Crystal, Symmetry, System, Functional, Remark, Result, measured
ZrTaV6, Amm2, -, r²SCAN+SOC, -, average DOS within approximately ±0.2 eV of the Fermi level 1.492 states/eV per atom, -
HfNbS3Te, P3m1, +1.5% uniaxial strain along [1-100], r²SCAN+rVV10, -, "average DOS within approximately ±0.2 eV of the Fermi level 0.508 states/eV per atom; E_strain 1.875 meV/atom; σ (uniaxial, tension positive) 1.804 GPa", -
S2Se2TaW, "R3m, rhombohedral", -, rMS-RPBEl, -, average DOS within approximately ±0.2 eV of the Fermi level 0.424 states/eV per atom, -
CuP2Zr, "P4/nmm, tetragonal", under 3 GPa pressure, r²SCAN+D3(BJ)-ATM, -, average DOS within approximately ±0.2 eV of the Fermi level 0.305 states/eV per atom, -
SrCaPd2Al4Si2, C2, -, r2SCAN meta-GGA, -, average DOS within approximately ±0.2 eV of the Fermi level 0.267 states/eV per atom, -
Co3CuPt4, "P4/mmm, tetragonal", -, r2SCAN meta-GGA, -, average DOS within approximately ±0.2 eV of the Fermi level 0.693 states/eV per atom; spin polarisation in the vicinity of the Fermi level -55.27 %; shear modulus (VRH average) 89.96 GPa; Young's modulus E in the Hill approximation 238.3 GPa; elastic stiffness constant C11 436.1 GPa; elastic stiffness constant C12 94.28 GPa, -
Al3Pt2, "P63/mmc, hexagonal", -, DFT (PBEsol), -, average DOS within approximately ±0.2 eV of the Fermi level 0.415 states/eV per atom; elastic stiffness constant C11 132.1 GPa; elastic stiffness constant C12 143.0 GPa; elastic stiffness constant C13 127.3 GPa; elastic stiffness constant C33 227.1 GPa; elastic stiffness constant C44 66.75 GPa, -
hexagonal ditungsten trinitride, -, +1.2% uniaxial deformation along [0001], rVV10, -, "average DOS within approximately ±0.2 eV of the Fermi level 0.406 states/eV per atom; E_strain 0.538 meV/atom; σ (uniaxial, tension positive) 1.105 GPa", -
MnRhAu, P4/nmm, -, PBEsol+SOC, -, average DOS within approximately ±0.2 eV of the Fermi level 0.815 states/eV per atom; maximum local spin moment 3.484 Bohr magnetons; largest single-atom μ_orb (magnitude) 0.021 Bohr magnetons, -
Pb3Ti2, "Fdd2, orthorhombic", in the unit cell of Ti2In3, r2SCAN meta-GGA, -, average DOS within approximately ±0.2 eV of the Fermi level 0.897 states/eV per atom, -
FeGe4Sc2Sn2, "I4/mmm, tetragonal", -, r2SCAN meta-GGA, -, average DOS within approximately ±0.2 eV of the Fermi level 0.309 states/eV per atom, -
MnTe, P63/mmc, -1% biaxial strain in the (0001) plane, DFT (PBEsol), doubtful, average DOS within approximately ±0.2 eV of the Fermi level 0.374 states/eV per atom, -
Sn3S, Pmm2, -, HSE06 hybrid DFT, doubtful, average DOS within approximately ±0.2 eV of the Fermi level 0.289 states/eV per atom; mean magnitude of the group velocity on the Fermi surface 9.868 10⁵ m/s, -
OPSe2Y4, "P2/m, monoclinic", -, DFT (PBEsol), -, average DOS within approximately ±0.2 eV of the Fermi level 0.374 states/eV per atom, -
rock-salt InP, Fm-3m, +2.4% uniaxial strain along [110], GAM, -, "average DOS within approximately ±0.2 eV of the Fermi level 0.590 states/eV per atom; mean magnitude of the group velocity on the Fermi surface 5.898 10⁵ m/s; σ (uniaxial, tension positive) 2.057 GPa", -
Al4Ta2Zr, "I4/mmm, tetragonal", -, r2SCAN meta-GGA, -, average DOS within approximately ±0.2 eV of the Fermi level 0.295 states/eV per atom, -
Al3CuRh4, "Pmmm, orthorhombic", under 4.5 GPa pressure, r2SCAN meta-GGA, -, average DOS within approximately ±0.2 eV of the Fermi level 0.398 states/eV per atom, -
Sc5SiTe4, I4/m, +1.5% biaxial strain in the (001) plane, HSE06 hybrid DFT, -, average DOS within approximately ±0.2 eV of the Fermi level 0.507 states/eV per atom; E_strain 4.510 meV/atom; mean in-plane stress σ_∥ (positive = tensile) 1.924 GPa, -
rhombohedral chromium sesquiselenide, -, ε_biax = -3% in the (0001) plane, optB86b-vdW, -, average DOS within approximately ±0.2 eV of the Fermi level 0.272 states/eV per atom; spin polarisation in the vicinity of the Fermi level 47.87 %; maximum local spin moment 2.985 Bohr magnetons, "unstrained Cr2Se3 (R-3): ordered moment 2.6 μB (for Cr, 6.5 K, quoted from the magnetic structure study of Adachi et al.)"
Bi4CuPd3Sr2, "P-4m2, tetragonal", -1.6% uniaxial deformation along [100], HISS, -, "average DOS within approximately ±0.2 eV of the Fermi level 0.382 states/eV per atom; σ (uniaxial, tension positive) -0.524 GPa", -
TiTe2, P63/mmc, -, DFT-LDA, -, average DOS within approximately ±0.2 eV of the Fermi level 0.565 states/eV per atom; energy relative to the 1T phase 131.9 meV/atom, -
NiRu8, "I4/mmm, tetragonal", -, DFT (PBEsol), -, average DOS within approximately ±0.2 eV of the Fermi level 1.046 states/eV per atom; shear modulus (VRH average) 195.0 GPa; Young's modulus E in the Hill approximation 487.8 GPa; elastic stiffness constant C11 609.6 GPa; elastic stiffness constant C12 133.9 GPa; elastic stiffness constant C13 235.2 GPa, -
AgO6OsTa, "P312, trigonal", ε_biax = -1% in the (0001) plane, DFT-LDA, -, average DOS within approximately ±0.2 eV of the Fermi level 0.589 states/eV per atom; spin polarisation in the vicinity of the Fermi level 6.00 %; maximum local spin moment 0.746 Bohr magnetons, -
ScIr2Al, Fm-3m, on the lattice of ScIr2Cd, mBEEF, -, average DOS within approximately ±0.2 eV of the Fermi level 0.113 states/eV per atom, -